We ran PBE on Cd2SeTe3Zn2 [Pmm2] and found that its CBM effective mass is 0.06 mₑ.
We ran PET-OMAD-S (machine-learned potential) on CHf4N3 [C2/m] and found that its VRH shear modulus G is 165.1 GPa, its E_VRH is 408.0 GPa, its highest Γ-point phonon frequency of the simulation cell is 639.3 cm-1, its Poisson's ratio (Voigt–Reuss–Hill average) is 0.235, its speed of sound (longitudinal, polycrystalline) is 5.887 km/s and its aggregate shear-wave velocity VS is 3.464 km/s.
We ran LDA on an atomically thin sheet of MoTe2 (2L, θ = 180°, Te-over-hollow registry) and found that its electron affinity is 4.1 eV.
We ran PBE on CdCs2I6Sn [P4/m] and found that its CBM effective mass is 0.36 mₑ.
We ran PBE+D3(BJ) on an atomically thin sheet of Sc2SeTe2 (parallel-stacked bilayer, Te on top of Te) (remark: doubtful) and found that its IP is 5.3 eV.
When GeSSeSn [Pm] is calculated with GW (G₀W₀@PBE), the computed Eg is 0.8 eV.
When In2Al2P2BiSb [Pm] (1 + 1 superlattice) is calculated with MACE-MPA-0 (machine-learned potential), the formation enthalpy is -0.1 eV atom⁻¹.
When CoNiTa4 [P4/mmm] (1/1 SL) is calculated with SevenNet-0 (machine-learned potential), the formation enthalpy is 0.1 eV atom⁻¹.
We ran PBEsol on BiLa4O4Sb [P4/mmm] (1/1 SL) and found that its formation enthalpy is -2.8 eV atom⁻¹.
We ran PBE+D3(BJ) on a sheet of Al2SeS (two layers, parallel, Se over S) and found that its unit-cell parameter a is 3.635 Å, its average nearest-neighbor distance is 2.383 Å, its thickness t measured between outermost atomic centres is 13.37 Å and its center-to-center interlayer distance is 8.551 Å.
When Cs2Na2STe [P2_1/m] (2/2 SL) is calculated with PBE (remark: doubtful), the hole effective mass (harmonic mean over directions) is 1.151 mₑ.
When Ge2HfSi2Ti2Zr [Pm] (2/2 SL) is calculated with PBEsol, the atomic volume is 16 Å³/atom.
We ran LDA on NbSSeTe2W [P3m1] (1/1 SL) and found that its atomic volume is 22 Å³/atom.
We ran r2SCAN on ordered InP0.5As0.5 [P-4m2] and found that its atomic volume is 27 Å³/atom.
When Mg3SSe2 [I-4m2] is calculated with r2SCAN, the atomic volume is 25 Å³/atom.
We ran PET-OMat-S (machine-learned potential) on ordered AlSb0.5As0.5 [Pca2_1] (2/2 SL) and found that its Debye temperature (elastic) is 319.3 K.
We ran r2SCAN on PtNiGe2 [Pmn21] (remark: doubtful: it includes the strain energy of another functional's geometry) and found that its formation enthalpy is -0.3 eV atom⁻¹.
When Ba6Bi2NP [P-3m1] (1/1 SL) is calculated with PBE, the D_calc is 5.352 g/cm³, the average nearest-neighbor distance is 3.027 Å, the unit-cell parameter a is 7.931 Å, the c is 7.330 Å, the mean interatomic distance between nitrogen and its 6 nearest neighbouring atoms is 2.759 Å and the mean interatomic distance between phosphorus and its 6 nearest neighbouring atoms is 3.022 Å.
When ordered ZnS0.5Te0.5 [P-4m2] is calculated with PBE, the hole effective mass (harmonic mean over directions) is 0.246 mₑ.
We ran PBEsol+D3 on an atomically thin sheet of BiSbSe3 (double layer, interlayer rotation 180°, Se at the Sb top site) (remark: doubtful) and found that its IP is 5.5 eV.
We ran HSE06 on a sheet of InSe (two layers, turned 180°, Se over Se) and found that its electron affinity is 4.2 eV.
When an atomically thin sheet of SSeZr (double layer, interlayer rotation 180°, Se at the Zr top site) is calculated with PBE+D3(BJ), the binding energy per unit area between the two layers is 0.376 J/m^2.
When CoO3Ru [R3c] is calculated with PBE (remark: not the ground state; doubtful), the maximum local spin moment is 2.149 Bohr magnetons.
When KNb2O6Rb [Pma2] (2/2 SL) is calculated with BLYP, the computed Eg is 1.7 eV.
We ran HSEsol on an atomically thin sheet of AsBiSe2Te (double layer, interlayer rotation 180°, Te at the Se top site) and found that its computed Eg is 0.7 eV.
We ran SevenNet-0 (machine-learned potential) on BaHf2O6Pb [P4/mmm] and found that its stiffness matrix element C44 is 74.09 GPa, its highest Γ-point phonon frequency of the simulation cell is 730.2 cm-1, its Poisson's ratio (Voigt–Reuss–Hill average) is 0.276, its speed of sound (longitudinal, polycrystalline) is 5.566 km/s, its aggregate shear-wave velocity VS is 3.098 km/s and its Debye temperature (elastic) is 420.2 K.
We ran PBE+D3(BJ) on an atomically thin sheet of SSeW (remark: doubtful) and found that its IP is 5.0 eV.
When S2SeTeZn4 [P-4m2] (1/1 SL) is calculated with PET-OMAD-S+D3(BJ) (machine-learned potential), the B0 is 70 GPa.
We ran PBE on PdPtNi2Ge4 [Pm] (1 + 1 superlattice) and found that its formation enthalpy is -0.4 eV atom⁻¹.
When an atomically thin sheet of S2Zr (two monolayers in the same orientation, sulfur above zirconium) is calculated with r2SCAN, the computed Eg is 1.2 eV.
We ran PBEsol on half-Heusler CuMgSn and found that its atomic volume is 19 Å³/atom. Measurements on CuMgSn (F-43m) find a volume of 20.09 Å³/atom (diffraction).
We ran PBEsol on cubic Br3CsPb [Pm-3m] and found that its formation enthalpy is -1.4 eV atom⁻¹.